| compound | symmetry | system | method | remark | result | observed |
|---|---|---|---|---|---|---|
| layered Li2MnO3 | - | - | PW91 | not the ground state | largest atomic spin magnetic moment 2.692 Bohr magnetons | ordered moment = 2.345 μB (for Mn, 6 K, neutron powder diffraction) |
| SnGe3Si2N8 | Pm | - | HSE06@PBE | - | calculated band gap 3.61 eV | - |
| ordered Ge0.3Si0.7 | Cm | +2.4% [100] uniaxial strain, lateral dimensions fixed | PET-OMAD-S (machine-learned potential) | - | strain energy per atom 5.550 meV/atom; tension-positive uniaxial stress 3.503 GPa | - |
| Cu2InGaO4 | C2/m | pressurized to 2.5 GPa | r²SCAN | - | lowest optical phonon frequency at Γ (imaginary shown as negative) 98.48 cm^-1 | - |
| TaSe2 | - | sheet, on the lattice of VSe2 | GGA-PBE | - | work function 4.70 eV | - |
| BiTaS2Se2 | Cm | -3% [010] uniaxial strain | PBE+D3(BJ) | - | atomic volume 23.7 Å³/atom | - |
| LaMnAl2 | P4/mmm | - | MACE-MPA-0 (machine-learned potential) | without LO-TO splitting | highest phonon wavenumber at q = 0 (without LO–TO splitting) 261 cm^-1 | - |
| ordered Ge0.1Si0.9 | I-4m2 | - | r²SCAN | - | calculated direct gap Eg,dir 0.712 eV | - |
| FeAl | Pm-3m | (001) plane strained biaxially by +2.4%, remaining dimensions unchanged | MEAM (force field) | without LO-TO splitting | highest phonon wavenumber at q = 0 (without LO–TO splitting) 233 cm^-1 | - |
| SiO2 | P6_222 | - | GGA-PBE | doubtful: the differences between the cells may be largely numerical noise or rounding | effective mass of electrons 0.53 mₑ | SiO2 (amorphous): electron mass = 0.5 m_e (film, tunnelling effective mass, thermally grown thin oxide, Fowler-Nordheim tunnelling) |
| double perovskite Ba2ZnMoO6 | - | pressurized to 4.5 GPa | GGA-PBE | - | atomic volume 13.3 Å³/atom | - |
| CaFe2P2 | I4/mmm | with the lattice vectors of BaFe2P2 | PW91 | - | DOS within ~0.2 eV of EF 0.587 states/eV per atom | - |
| KScPb2O6 | Amm2 | - | r²SCAN | doubtful | DOS within ~0.2 eV of EF 0.037 states/eV per atom | - |
| Fe2Co3Pt | Cmmm | -3% [001] uniaxial strain, lateral dimensions fixed | EAM (force field) | - | strain energy per atom 8.949 meV/atom; tension-positive uniaxial stress -8.546 GPa | - |
| HfZr2O6 | C2 | +2.4% [100] uniaxial strain, lateral dimensions fixed | GGA-PBEsol | doubtful | direction-averaged hole mass mh (harmonic mean) 2.123 mₑ | - |
| Sc4Al3N7 | R-3m | +2% biaxial strain in the (0001) plane | r²SCAN | - | effective mass of electrons 0.39 mₑ | - |
| VO2 | Fm-3m | at 6 GPa | GGA-PBE | - | atomic volume 8.8 Å³/atom | VO2 (P21/c) at ambient pressure: volume = 9.79 Å³/atom (diffraction) |
| Ta2S5 | Cmmm | - | GGA-PBE | - | crystallographic density Dx 5.008 g cm⁻³; average nearest-neighbor distance 2.393 Å; lattice parameter a 4.908 Å; lattice constant b 14.81 Å; c-axis length 4.763 Å; mean radius of the first coordination shell around the sulfur site 2.429 Å | - |
| α-ZrSi | - | - | DFT-LDA | - | bulk modulus B 159 GPa | - |
| CuO | P63mc | - | SevenNet-0 (machine-learned potential) | doubtful: it includes the strain energy of another functional's geometry | ΔE relative to P4/nmm -32.31 meV/atom | - |
| Zn3P2O8 | C2/c | -2.4% [001] uniaxial strain | MACE-MPA-0 (machine-learned potential) | - | strain energy per atom 0.754 meV/atom; tension-positive uniaxial stress -0.701 GPa | - |
| Zr2HfS6 | I4/mmm | at 6 GPa | r²SCAN | - | atomic volume 19.3 Å³/atom | - |
| TaNbMo2Co12 | P-6m2 | - | LAK | doubtful | net magnetic moment μ 0.50 μB/atom | - |
| LiAuF6 | R-3 | +0.8% (0001) biaxial strain | r²SCAN | without LO-TO splitting | highest phonon wavenumber at q = 0 (without LO–TO splitting) 626 cm^-1 | - |